First-principles data

BaCu2GeSe4 [I222], +0.75% biaxial strain in the (001) plane by r²SCAN -> average volume per atom 26.4 Å³/atom
rhombohedral CaInSeS [R3m, rhombohedral] by GGA-PBEsol -> density of states within about 0.2 eV of the Fermi energy 0.705 states/eV per atom, average electron speed at the Fermi level 2.400 10⁵ m/s, G_VRH 26.26 GPa, isotropic Young's modulus in the Voigt–Reuss–Hill (VRH) scheme 67.68 GPa, single-crystal elastic constant C11 77.20 GPa, single-crystal elastic constant C12 35.14 GPa
rhombohedral Mo2InC [R3m, rhombohedral] by r²SCAN -> ρ_calc 9.100 g cm⁻³, mean NN distance 2.328 Å, a 3.093 Å, c-axis lattice parameter 21.06 Å, avg. NN distance at the Mo site (3 neighbors) 2.119 Å
trigonal Hf2N2S [P-3m1, trigonal] by r²SCAN -> compression modulus 182 GPa
cubic SrAg5 [F-43m, cubic], on the lattice of CaAg5 by r²SCAN -> density of states within about 0.2 eV of the Fermi energy 0.468 states/eV per atom
trigonal Ga3Al5As8 [P3m1, trigonal] by r²SCAN (remark: without LO-TO splitting) -> highest Γ-point phonon frequency 388 cm-1
monoclinic In3AsS3 [Cm, monoclinic], +1.5% uniaxial strain along [001] by r²SCAN+D4 -> average volume per atom 27.8 Å³/atom
tetragonal Ca4Mg4Sn3Ge [I4mm, tetragonal] by MACE-MPA-0 (machine-learned potential) -> transverse wave speed c_T in a polycrystalline solid 2.643 km s⁻¹, Θ_D (elastic) 293.1 K
monoclinic Ba2CaWO6 [C2/m, monoclinic] by r²SCAN -> a 10.28 Å, cell length b 5.933 Å, c-axis lattice parameter 5.962 Å, ρ_calc 6.656 g cm⁻³, mean NN distance 2.131 Å, ∠(a, c) of the conventional cell 125.3 degrees
zinc blende SiGe by HSE -> calculated E_g 1.10 eV; vs lab value: Si0.5Ge0.5 (alloy, amorphous): optical gap 1.43 eV (film, hydrogenated a-Si,Ge:H, about 50 at.% Ge, magnetron sputtered, Tauc plot)
CsCl-type IrGa by r²SCAN -> linear CTE α_avg (300 K) 9.862 ppm/K, Grüneisen γ(300 K) 2.553
tetragonal ScTiNi4Al2 [P4/mmm, tetragonal] by PET-OMat-S (machine-learned potential) -> single-crystal elastic constant C44 74.36 GPa, ν_H 0.329, polycrystalline longitudinal sound velocity 6.113 km s⁻¹, transverse wave speed c_T in a polycrystalline solid 3.087 km s⁻¹, Θ_D (elastic) 435.0 K
rhombohedral B7P4Sb3 [R3m, rhombohedral] by r²SCAN -> average volume per atom 14.4 Å³/atom
rhombohedral AgAlTe2 [R-3m, rhombohedral] by DFT-LDA -> enthalpy of formation -0.22 eV/atom
tetragonal ZrNb2W3 [P4/mmm, tetragonal], on the lattice of MoNb2W3 by DFT-LDA -> density of states within about 0.2 eV of the Fermi energy 0.923 states/eV per atom
NaCl-type SrO, -0.8% uniaxial strain along [111] by r²SCAN -> average volume per atom 17.1 Å³/atom; vs lab value: unstrained SrO (Fm-3m): volume 17.18 Å³/atom (diffraction)